spinel CdGa2O4 (Fd-3m) by PBE → theoretical lowest direct band-gap energy E_dir 1.649 eV [observed: band gap 3.5 eV (powder, diffuse reflectance)]
monoclinic ordered AlP0.5As0.5 (Cm, No. 8), under 1.5 GPa pressure by PBE0 → theoretical lowest direct band-gap energy E_dir 3.112 eV
tetragonal Na1 O2 S1 Ta1 (P4/mmm, No. 123), +2% equibiaxial strain in (110) by PBE → theoretical lowest direct band-gap energy E_dir 1.386 eV
hexagonal ordered W0.25Mo0.75Te2 (P-6m2, No. 187), [1-100] axis strained uniaxially by +3% by rVV10 → theoretical lowest direct band-gap energy E_dir 0.777 eV
cubic PbTiO3 by LDA → theoretical lowest direct band-gap energy E_dir 1.513 eV
tetragonal Al3 As1 Sb2 (I-4m2, No. 119) by RPBE → theoretical lowest direct band-gap energy E_dir 1.059 eV
wurtz-stannite Li2CdSnS4, +3.6% equibiaxial strain in (001) by rev-vdW-DF2 → theoretical lowest direct band-gap energy E_dir 1.674 eV [observed: unstrained Li2CdSnS4 (Pmn21): band gap 3.26 eV (powder, diffuse reflectance)]
monoclinic ordered In0.5Al0.5Sb (Cm, No. 8), [001] axis strained uniaxially by +2% by HSE06@PBE → theoretical lowest direct band-gap energy E_dir 1.061 eV
HfSn3O8 (C222) by PBEsol+U → theoretical lowest direct band-gap energy E_dir 2.530 eV
rhombohedral La1 O6 Y3 (R3, No. 146) by PBEsol → theoretical lowest direct band-gap energy E_dir 4.452 eV
trigonal ordered MoSe1.5Te0.5 (P3m1, No. 156), biaxially strained by +2.4% in the (0001) plane, cell otherwise fixed by LDA → theoretical lowest direct band-gap energy E_dir 0.889 eV [observed: MoSe1.5Te0.5 (alloy, P63/mmc): optical gap 1.42 eV (1 layer, photoluminescence peak)]
monoclinic O7 Sc1 Si2 Y1 (C2, No. 5), shear strain of +5.4% between the [010] and [100] directions by GW (G0W0 from PBE) → theoretical lowest direct band-gap energy E_dir 7.555 eV
rhombohedral ordered KO3Br0.5Cl0.5 (R3m, No. 160), uniaxially strained by +3.6% along [1-100], zero transverse strain by HSEsol → theoretical lowest direct band-gap energy E_dir 5.904 eV
trigonal Ge1 Sb2 Sc2 Te7 (P-3m1, No. 164) by HSE06 (remark: doubtful: the gap is so narrow that the bands may be crossed or inverted) → theoretical lowest direct band-gap energy E_dir 0.797 eV
rhombohedral Al1 Ga1 O3 (R-3, No. 148) by HSE06@PBE → theoretical lowest direct band-gap energy E_dir 5.553 eV [observed: Al1 Ga1 O3 (alloy, R-3c): band gap 6.45 eV (film, XPS energy-loss onset)]
Li2RhGaO4 (P-3m1) by PBE → theoretical lowest direct band-gap energy E_dir 0.452 eV
tetragonal Al2 O6 Pb1 Zr1 (P4/mmm, No. 123) by LDA+U → theoretical lowest direct band-gap energy E_dir 2.619 eV
cubic Ge1 Ru1 (P213, No. 198), in the unit cell of CoGe by PW91 → theoretical lowest direct band-gap energy E_dir 0.249 eV [observed: unstrained Ge1 Ru1 (B20 cubic, P213): band gap 0.15 eV (ceramic, electrical resistivity)]
ilmenite-type SnMnO3 (R-3), at 2.5 GPa by r2SCAN+rVV10 → theoretical lowest direct band-gap energy E_dir 0.761 eV
half-Heusler TiPtGe, [001] axis strained uniaxially by +2.4% by GW (G0W0 from PBE) → theoretical lowest direct band-gap energy E_dir 2.015 eV
tetragonal Ba3 O5 Ti1 (I4/mcm, No. 140), under 16 GPa pressure by HSE06 → theoretical lowest direct band-gap energy E_dir 3.891 eV
S5 Se1 Sn3, ultrathin sheet by HSE06 → theoretical lowest direct band-gap energy E_dir 1.931 eV
AlGa3P4 (R3m) by LAK → theoretical lowest direct band-gap energy E_dir 2.643 eV
tetragonal Ca1 O6 Pb1 Ti2 (P4/mmm, No. 123), in the unit cell of CaPbNb2O6 by PBEsol → theoretical lowest direct band-gap energy E_dir 1.891 eV